DFT results

When a Sn dopant on a Pd site (site 2 of 2) in TiAl3-type TaPd$_3$ (1 of 27 replaced) is calculated with DFT (r2SCAN), the lattice constant a is 3.892 Å, the c-axis length is 8.118 Å, the mean dopant-site bond length (CN = 12) is 2.834 Å and the volume change per atom is 1.250 %.
When the (001) surface of ZrPtSi2 in Cmcm (9.8 Å film) is calculated with DFT (r2SCAN), the surface energy is 1.62 J/m^2.
When a (100)-oriented surface of Fe$_2$Co$_5$Ge in Pbam (thickness t = 12.2 Å) is calculated with HISS (remark: doubtful: it includes the strain energy of another functional's geometry), the surface energy is 1.76 J/m^2.
We ran DFT (r2SCAN) on a neutral Zr vacancy (next to 2 O) in Zr6CO in R32 (32-atom cell) and found that its DOS near E$_F$ (about ±0.4 eV) is 0.787 states/eV per atom.
Experiment gives undoped CuGeO3 (orthorhombic chain germanate, Pmma) a band gap of 3.5 eV (optical absorption). When a Co dopant on a Cu site in orthorhombic CuGeO$_3$ (1 of 6 replaced) is calculated with hybrid DFT (HSE06) (remark: not the ground state), the calculated maximum gap around the Fermi energy is 2.917 eV, the calculated energy gap between occupied and unoccupied states is 2.917 eV, the total magnetization of the cell is 8 Bohr magnetons and the largest local spin magnetic moment μ$_{spin}$ is 2.662 Bohr magnetons.
We ran DFT (r2SCAN) on Ba2Au6Ge3 in P-62m and found that its atomic volume is 23.3 A^3/atom.
When LaU$_3$As$_4$ in Pm$\bar{3}$m is calculated with DFT (PBEsol), the calculated density is 9.851 g/cc, the mean nearest-neighbour (NN) spacing is 2.896 Å, the lattice constant a is 5.792 Å, the average distance from U to its 6 nearest neighbors is 2.896 Å and the average distance from La to its 6 nearest neighbors is 2.896 Å.
When a (11$\bar{2}$0)-oriented surface of LiLuTe$_2$ in R$\bar{3}$m (thickness t = 6.3 Å) is calculated with HISS+SOC, the VBM depth below vacuum is 4.93 eV.
When MoWRe2S4Te4 in Cm is calculated with vdW-DF-cx (remark: doubtful: it includes the strain energy of another functional's geometry), the mixing energy relative to MoReS$_2$Te$_2$ and WReS$_2$Te$_2$ in the Cm structure is 0.694 meV per atom.
When a Sr dopant on a Gd site in zircon-type GdVO$_4$ (1 of 6 replaced) is calculated with DFT (r2SCAN), the total magnetization of the cell is 34 Bohr magnetons and the largest local spin magnetic moment μ$_{spin}$ is 6.935 Bohr magnetons.
When a neutral Al monovacancy in NbRu$_3$Al$_2$ in P4/mmm (supercell of 24 atoms) is calculated with DFT (PBEsol), the DOS near E$_F$ (about ±0.4 eV) is 0.627 states/eV per atom.
We ran HISS on a (101)-oriented surface of Ta$_4$CoSi in P4/mcc (thickness t = 7.7 Å) and found that its DOS near E$_F$ (about ±0.2 eV) is 0.541 states/eV per atom.
When a neutral Li vacancy in Li3BaTa4O12 in Im-3 (40-atom cell, from the pure elements) is calculated with hybrid DFT (HSE06) (remark: doubtful: it includes the strain energy of another functional's geometry), the E$_{form}$ is 1.23 eV.
We ran DFT (PBEsol) on Sc4Tl3InSe8 in R-3m and found that its K$_0$ is 49 GPa.
We ran PET-OMAD-S (machine-learned potential) on a neutral Pt vacancy in PtAl3 in Cmcm (32-atom cell, Al-rich) and found that its E$_{form}$ is 1.21 eV.
When NbVC in P3m1 is calculated with DFT (r2SCAN), the lattice constant a is 3.025 Å and the c-axis length is 14.22 Å.
When a neutral Ra monovacancy in NaRaIrH$_6$ in F$\bar{4}$3m (supercell of 36 atoms) is calculated with DFT (r2SCAN), the average outward displacement of the defect's nearest neighbors is 0.081 Å and the displacement d$_{max}$ of the most displaced host atom is 0.081 Å.
We ran DFT (LDA) on neutral N in an interstitial position in Ag$_2$GaAl$_6$ in C2/m (supercell size: 27 atoms, reference: pure elements) (remark: doubtful: it includes the strain energy of another functional's geometry) and found that its E$_{form}$ is -1.21 eV.
When a neutral native Si interstitial in Ba$_5$GaSi$_2$ in I4/mcm (supercell of 32 atoms) is calculated with vdW-DF3-opt2, the DOS near E$_F$ (about ±0.4 eV) is 0.839 states/eV per atom.
When a (10$\bar{1}$0)-oriented surface of MgNi$_3$ in P6$_3$/mmc (thickness t = 8.9 Å) is calculated with PBEsol+DMFT, the highest long-lived on-site d-electron moment in the paramagnetic (PM) phase is 0.395 Bohr magnetons, the max. instantaneous d moment is 0.998 Bohr magnetons and the quasiparticle mass renormalisation is 2.201.
When a Bi dopant on a Te site (site 2 of 3) in Hf$_2$NbS$_3$Te$_3$ in P3m1 (1 of 12 replaced) is calculated with rev-vdW-DF2 (remark: doubtful: it includes the strain energy of another functional's geometry), the energy of substitution is 1.29 eV.
When a neutral Ga antisite on the Mg site in MgPd$_2$Ga in P4/mmm (supercell of 32 atoms) is calculated with mBEEF, the DOS near E$_F$ (about ±0.4 eV) is 0.389 states/eV per atom.
We ran rMS-RPBEl on a (100)-oriented surface of Y$_2$Pd$_2$Au in P4/mbm (thickness t = 7.4 Å) (remark: doubtful: it includes the strain energy of another functional's geometry) and found that its surface energy is 1.22 J/m^2.
Experimentally, ZrSe2 (P-3m1) has an electron affinity of 5.02 eV ((001) face, photoemission threshold minus known band gap). When the (100) surface of ZrSe2 in Pca21 (13.3 Å film) is calculated with DFT (r2SCAN), the EA is 3.22 eV.